Simulation summary

Crystal & Space group & Case & Theory & Remark & Electron work function [eV] & experiment \\
\hline
Al$_3$Co(110) surface & P4/mmm & film thickness 9.7 Å & DFT-LDA & - & 4.68 & - \\
hexagonal close-packed elemental ruthenium(10-10) surface & - & film thickness 4.7 Å & DFT (PBE) & - & 4.90 & work function 4.6 eV (single crystal, (10-10) face, recommended from several methods) \\
Al$_5$Cu$_3$Ir(010) surface & Imm2 & film thickness 13.0 Å & DFT (PBEsol) & - & 4.55 & - \\
PdPtSi$_2$(010) surface & P2$_1$/m & film thickness 5.3 Å & DFT (PBEsol) & - & 4.76 & - \\
L10 CuNi(101) surface & P4/mmm & film thickness 6.0 Å & DFT-LDA & - & 5.42 & - \\
Ge4S2SeTe & - & neutral Ge-on-Se antisite in a sheet, 32-atom cell & DFT (PBEsol) & - & 4.42 & - \\
GaTi$_2$ & - & (10-10)-oriented film, thickness ~8 Å, Tl replacing the outermost Ga atoms & r2SCAN meta-GGA & - & 4.20 & - \\
α-titanous chloride & - & 2D sheet, 1L nanosheet & DFT-LDA & - & 5.37 & - \\
CHfOZr(11-20) surface & R3m & film thickness 6.5 Å & DFT (PBEsol) & - & 3.36 & - \\
L11 CoPt(11-20) surface & - & film thickness 5.3 Å & DFT-LDA & - & 5.07 & - \\
PdPtSi(100) surface & I-4m2 & film thickness 10.1 Å & r2SCAN meta-GGA & - & 5.09 & - \\
Al$_2$Pd & - & (111)-oriented film, thickness t ≈ 14 Å & rev-vdW-DF2 & - & 4.40 & - \\
NiSi (nickel monosilicide) & Pmmn & (010) surface, film thickness 9.8 Å & vdW-DF2 & - & 4.70 & NiSi (Pnma): work function 4.82 eV \\
face-centered cubic palladium(111) surface & - & film thickness 9.0 Å & r2SCAN meta-GGA & - & 5.26 & work function 5.55 eV ((111) face) \\
CTi$_2$Zr(11-20) surface & P6$_3$/mmc & film thickness 7.6 Å & DFT (PBEsol) & - & 3.34 & - \\
MnPSe$_3$ (manganese selenophosphate) & C2/m & 2D sheet, 1L nanosheet & DFT-LDA & - & 5.05 & - \\
CoGeNiSi(001) surface & P2$_1$ & film thickness 13.6 Å & DFT (PBEsol) & - & 4.81 & - \\
WN & - & (11-20) film, about 7 Å thick, with Cr for the outermost W & DFT (PBE) & - & 4.05 & - \\
AuPdSn$_8$(010) surface & C222 & film thickness 11.6 Å & DFT (PBEsol) & - & 4.10 & - \\
CoFe(010) surface & P2$_1$/m & film thickness 5.9 Å & AM05 & - & 4.70 & - \\
CePt2Si2 & P4/nmm & (100) surface, 8.4 Å film & DFT (PBEsol) & - & 4.12 & - \\
fcc metallic silver(001) surface & - & film thickness 6.2 Å & DFT (PBE) & - & 4.32 & work function 4.64 eV (fcc, single crystal, (001) face) \\
InGa2Sb3Te9 & - & sheet & DFT-LDA & doubtful & 4.84 & - \\
Nb & - & (110) film, about 12 Å thick & r2SCAN meta-GGA & - & 4.62 & - \\
As$_2$Ni$_4$Zr(001) surface & P4$_2$/mnm & film thickness 9.3 Å & DFT (PBEsol) & - & 4.57 & - \\
FeAl & - & (110) film, about 8 Å thick, with Ti for the outermost Al & DFT (PBE) & - & 4.81 & - \\
SnGeSe4 & P2/m & sheet, 2 layers & rev-vdW-DF2 & - & 5.87 & - \\
Co$_2$C (dicobalt carbide) & Pnnm & (100) surface, film thickness 10.8 Å & DFT-LDA & - & 4.98 & - \\
AgAlSb$_2$Se$_5$ & P3m1 & 2D sheet, N = 2 layers & rev-vdW-DF2 & doubtful & 4.14 & - \\
TaB$_2$ (tantalum diboride) & - & (11-20)-oriented film, thickness ~9 Å, Mo replacing the outermost Ta atoms & DFT (PBEsol) & - & 5.34 & - \\
orthorhombic platinum monosilicide(010) surface & - & film thickness 9.0 Å & DFT (PBEsol) & - & 5.04 & PtSi (Pnma): work function 5.4 eV (approximate mid-value of reported values) \\
hcp indium metal(0001) surface & P6$_3$/mmc & film thickness 7.9 Å & DFT (PBEsol) & doubtful & 4.07 & In (I4/mmm): work function 4.12 eV \\